Simulation summary

| formula | space group | functional | remark | result | measured |
|---|---|---|---|---|---|
| Ba2YGaTe5 | Cmc21 | r2SCAN | - | length of lattice vector a 4.493 Å; lattice constant b 20.487 Å; lattice constant c 14.293 Å | a = 4.441, b = 20.035, c = 14.053 Å (153 K, diffraction, on the paper's own axes) |
| trigonal Rb₃Sb₂Br₉ | P3̄m1 | vdW-DF3-opt2 | - | length of lattice vector a 7.720 Å; lattice constant c 9.600 Å | a = 7.939, c = 9.718 Å (diffraction) |
| orthorhombic Ni₄B₃ | - | r2SCAN+rVV10 | - | length of lattice vector a 11.807 Å; lattice constant b 2.976 Å; lattice constant c 6.497 Å | a = 11.954, b = 2.982, c = 6.568 Å (diffraction, on the paper's own axes) |
| zircon TbVO₄ | - | HSEsol | - | length of lattice vector a 7.099 Å; lattice constant c 6.225 Å | a = 7.179, c = 6.324 Å (zircon) |
| Ba₆Ge₂₅ clathrate | - | PBE0 | - | length of lattice vector a 14.627 Å | a = 14.563 Å (298 K, XRD) |
| LBO (LiB₃O₅) | Pna2₁ | r2SCAN+D4 | - | length of lattice vector a 8.338 Å; lattice constant b 7.326 Å; lattice constant c 5.179 Å | a = 8.446, b = 7.375, c = 5.175 Å (223 K, diffraction, on the paper's own axes) |
| Nd3Ga3Ge2O10S3 | P-62c | PBE0 | - | length of lattice vector a 10.069 Å; lattice constant c 7.359 Å | a = 10.016, c = 7.337 Å (hexagonal, single crystal) |
| sinoite (Si₂ON₂) | - | r2SCAN+D3 | - | length of lattice vector a 8.860 Å; lattice constant b 5.476 Å; lattice constant c 4.841 Å | a = 8.843, b = 5.473, c = 4.835 Å (on the paper's own axes) |
| cryolite (Na₃AlF₆) | - | PBE | - | length of lattice vector a 5.487 Å; lattice constant b 5.689 Å; lattice constant c 9.612 Å; interaxial angle β 124.68 deg | a = 5.414 Å (monoclinic alpha phase, 295 K, P21/n setting, diffraction, on the paper's own axes) |
| CsCl-type LuPd | Pm3̄m | HSE06 | - | length of lattice vector a 3.443 Å | a = 3.415 Å (CsCl type) |
| orthorhombic Tl₃PS₄ | Pnma | HSE06 | - | length of lattice vector a 9.187 Å; lattice constant b 10.965 Å; lattice constant c 9.334 Å | a = 8.733, b = 10.849, c = 8.959 Å (diffraction, on the paper's own axes) |
| monoclinic SbTeI | C2/m | HSEsol | - | length of lattice vector a 13.900 Å; lattice constant b 4.214 Å; lattice constant c 9.254 Å; interaxial angle β 129.46 deg | a = 13.698, b = 4.229, c = 9.191 Å (monoclinic, single crystal, single-crystal XRD, on the paper's own axes) |
| K2PdSe10 | Pbam | vdW-DF3-opt2 | - | length of lattice vector a 8.229 Å; lattice constant b 16.316 Å; lattice constant c 10.958 Å | - |
| monoclinic Bi₂Hg₃S₂Cl₈ | C2/m | HSE06 | - | length of lattice vector a 13.142 Å; lattice constant b 7.557 Å; lattice constant c 9.466 Å; interaxial angle β 117.00 deg | a = 12.938, b = 7.383, c = 9.261 Å (on the paper's own axes) |
| Heusler Ni₂TaAl | - | PBEsol | - | length of lattice vector a 5.920 Å | a = 5.96 Å |
| orthorhombic YNiSi₃ | Cmmm | r2SCANh | - | length of lattice vector a 3.916 Å; lattice constant b 20.892 Å; lattice constant c 3.946 Å | a = 3.93, b = 21.021, c = 3.96 Å (single crystal, single-crystal X-ray diffraction, on the paper's own axes) |
| B2 LaMg | - | BLYP | - | length of lattice vector a 4.023 Å | a = 3.98 Å (B2) |
| monoclinic NaCeP₂Se₆ | P2₁/c | r2SCANh | - | length of lattice vector a 12.430 Å; lattice constant b 7.761 Å; lattice constant c 11.774 Å; interaxial angle β 112.83 deg | - |
| CsCl-type CsBr | Pm-3m | r2SCAN0 | - | length of lattice vector a 4.310 Å | a = 4.286 Å (CsCl type, 298 K) |
| RuIn3 | P42/mnm | AM05 | - | length of lattice vector a 6.976 Å; lattice constant c 7.231 Å | a = 7.003, c = 7.247 Å (diffraction) |
| cubic TiBr₄ | - | PBE | - | length of lattice vector a 12.488 Å | a = 11.25 Å (cubic, SnI4 type) |
| tetragonal ThOTe | P4/nmm | r2SCAN0 | it relaxed far from the starting structure | length of lattice vector a 4.025 Å; lattice constant c 8.981 Å | a = 4.12, c = 7.56 Å (PbFCl type, X-ray diffraction) |
| Cu₁₂Sb₄S₁₃ tetrahedrite | - | SCAN | - | length of lattice vector a 10.274 Å | a = 10.327 Å (tetrahedrite, 298 K, X-ray diffraction) |
| rhombohedral CsGeI₃ | R3m | PBE | - | length of lattice vector a 8.513 Å; lattice constant c 10.940 Å | a = 8.358, c = 10.61 Å (293 K, diffraction) |
| full-Heusler Ni₂NbSn | - | r2SCAN+D4 | - | length of lattice vector a 6.134 Å | a = 6.156 Å (diffraction) |
| L12 Fe₃Pt | Pm3̄m | RPBE | - | length of lattice vector a 3.775 Å | a = 3.727 Å |
| siderite (FeCO₃) | - | rev-vdW-DF2 | - | length of lattice vector a 4.689 Å; lattice constant c 15.131 Å | a = 4.691, c = 15.369 Å (rhombohedral siderite I (calcite type), powder, 300 K, hexagonal setting, synchrotron X-ray diffraction) |
| tetragonal CsPb2Br5 | I4/mcm | r2SCAN | - | length of lattice vector a 8.531 Å; lattice constant c 15.559 Å | a = 8.493, c = 15.179 Å (layered tetragonal, single crystal, 300 K, single-crystal XRD) |
| hexagonal close-packed Ru | - | BLYP | - | length of lattice vector a 2.767 Å; lattice constant c 4.351 Å | a = 2.706, c = 4.281 Å (single crystal, 293 K, X-ray diffraction) |
| rutile SnO₂ | P4₂/mnm | HSE06+D3 | - | length of lattice vector a 4.722 Å; lattice constant c 3.179 Å | a = 4.737, c = 3.185 Å (tetragonal) |
| OsGe2 | C2/m | vdW-DF-cx | - | length of lattice vector a 9.015 Å; lattice constant b 3.098 Å; lattice constant c 7.679 Å; interaxial angle β 119.18 deg | - |
| cubic Ba₄Cu₃Ge₂₀ | Pm3̄n | revPBE+D3 | - | length of lattice vector a 10.632 Å | a = 10.676 Å (diffraction) |